Within PBE+D3, TeCl4 in C2/c is found to have a lattice parameter along the a axis of 16.943 Å, a cell length b of 10.543 Å, a lattice parameter c of 15.126 Å and an angle between the a and c axes of 116.75 degrees.
Within r²SCAN+rVV10, orthorhombic CaCl2 in Pnnm is found to have a heat of formation of -2.80 eV per atom. When it is measured, the formation enthalpy is -2.748 eV/atom (quoted from a thermochemical compilation).
orthorhombic TiPd martensite was studied in HSE06 hybrid DFT, where its lattice parameter along the a axis equals 4.584 Å, its cell length b equals 2.825 Å and its lattice parameter c equals 4.799 Å. In the lab, it shows a = 4.55 Å (powder, X-ray diffraction, on the paper's own axes).
Within vdW-DF3-opt2, Ca5(PO4)3F in P63/m is found to have a heat of formation of -3.19 eV per atom. Measurements on it find a formation enthalpy of -3287.4 kcal/mol for Ca10F2(PO4)6 (fluorapatite).
Within G0W0 from r²SCAN, weissbergite (TlSbS2) (based on the r²SCAN-rVV10 crystal structure) is found to have a calculated minimum direct band gap of 2.20 eV. Experimentally, it has a smallest direct gap of 1.69 eV (300 K, reflectivity).
Within vdW-DF3-opt2, the barium aluminum selenide BaAl4Se7 in Pc is found to have a heat of formation of -1.12 eV per atom.
Within r2SCAN meta-GGA, B32 LiAl is found to have a heat of formation of -0.20 eV per atom. In experiments on it, the formation enthalpy is -13 kcal/mol, or -0.282 eV/atom (298 K).
Within r²SCAN+D4, the bismuth molybdenum oxide Bi2MoO6 in P2_1/c is found to have a lattice parameter along the a axis of 17.268 Å, a cell length b of 22.509 Å, a lattice parameter c of 5.574 Å and an angle between the a and c axes of 90.54 degrees.
the silver tungsten oxide Ag2WO4 in Pnn2 was studied in PBE+D3 (remark: the highest polar mode's), where its ωTO(Γ) equals 855 cm-1.
Within DFT-LDA, the rubidium copper chloride Rb2CuCl4 in Cmce is found to have a C33 of 56.2 GPa, a C44 of 5.5 GPa and a C66 of 18.3 GPa.
Within vdW-DF2, TiP-type MoC is found to have a heat of formation of 0.22 eV per atom. Experimentally, MoC (phase not stated) has a formation enthalpy of -8.368 kJ/mol (298 K).
pyrite-type RhSe2 in Pa-3 was studied in BEEF-vdW, where its lattice parameter along the a axis equals 6.141 Å. Experimentally, it has a = 6.002 Å (pyrite).